Computed values

When Te substituting for Cu in orthorhombic La₂CuO₄ (sublattice concentration 1/4) is calculated with r²SCAN+SOC (remark: doubtful: it includes the strain energy of another functional's geometry), the energy of substitution is 3.1 eV. When a (112̄0)-oriented rhombohedral ZnIn₄P₄S surface (R3m) (t_film = 4.1 Å) is calculated with r²SCAN, the E_vac − E_VBM is 5.6 eV. We ran optB86b-vdW on tetragonal YRuIrSi₂ (I4̄m2) and found that its mean density of states in a window of roughly ±0.4 eV centred on E_F is 0.352 states/eV per atom. We ran r²SCAN+D3(BJ)-ATM on a neutral vacant In site in orthorhombic ScInAl₂N₄ (Pmm2) (cell size N_atoms = 32) (remark: doubtful: the moment doesn't fit the electron count, so bands are partly filled on this k-mesh) and found that its total spin magnetic moment of the cell is 2.612 μB and its largest on-site spin moment is 0.248 μB. We ran r²SCAN on Mg2HgS3 (Fdd2) and found that its lattice parameter a is 8.117 Å, its lattice parameter b is 24.35 Å and its cell length c is 11.51 Å. When CsCl-type FeSi is calculated with WC, the computed E_g is 0.0 eV. Measurements on FeSi (P213) find a band gap of 0.06 eV (electrical transport). We ran HSE06 on cubic In₇Te (Fm3̄m) and found that its mean density of states in a window of roughly ±0.4 eV centred on E_F is 0.396 states/eV per atom. When CsKSiH6 (F-43m) is calculated with MS-B86bl, the directionally averaged hole effective mass (harmonic mean) is 1.839 m_0. When a (110)-oriented tetragonal Rh₄Cu surface (I4/m) (t_film = 12.6 Å) is calculated with HSE06, the mean density of states in a window of roughly ±0.2 eV centred on E_F is 0.849 states/eV per atom. We ran PBEsol on Eu substituting for La in monoclinic Ba₂LaNbO₆ (C2/m) (sublattice concentration 1/4) and found that its total spin magnetic moment of the cell is 6 μB and its largest on-site spin moment is 5.937 μB. We ran r²SCAN on a (100)-oriented monoclinic Au₅Ga₂Ge₂ surface (C2/m) (t_film = 10.7 Å) and found that its electron work function is 4.6 eV. We ran PET-OMat-S (machine-learned potential) on Ca2AlSi (Amm2) and found that its lowest optical phonon frequency at Γ (imaginary shown as negative) is 148.2 cm-1. We ran PBEsol on monoclinic Fe₅Ga (C2/m) and found that its magnetization M is 1.8 Bohr magnetons per atom. We ran LDA on a (001)-oriented tetragonal TiV surface (P4/nmm) (t_film = 12.9 Å) and found that its mean density of states in a window of roughly ±0.2 eV centred on E_F is 1.615 states/eV per atom. We ran r²SCAN+SOC on a (110)-oriented tetragonal CeSi₂ surface (I4₁/amd) (t_film = 5.7 Å) (remark: doubtful: the average over energy may be far from the value at the Fermi level itself, and can even change the other way) and found that its mean density of states in a window of roughly ±0.2 eV centred on E_F is 2.336 states/eV per atom. When Au substituting for Pt (next to 2 Co and 10 Pt) in hexagonal CoPt₅ (P6̄2m) (sublattice concentration 1/30) is calculated with optPBE-vdW, the mean density of states in a window of roughly ±0.4 eV centred on E_F is 1.462 states/eV per atom, the spin polarization ratio near the Fermi energy is -35.49 % and the largest on-site spin moment is 2.084 μB.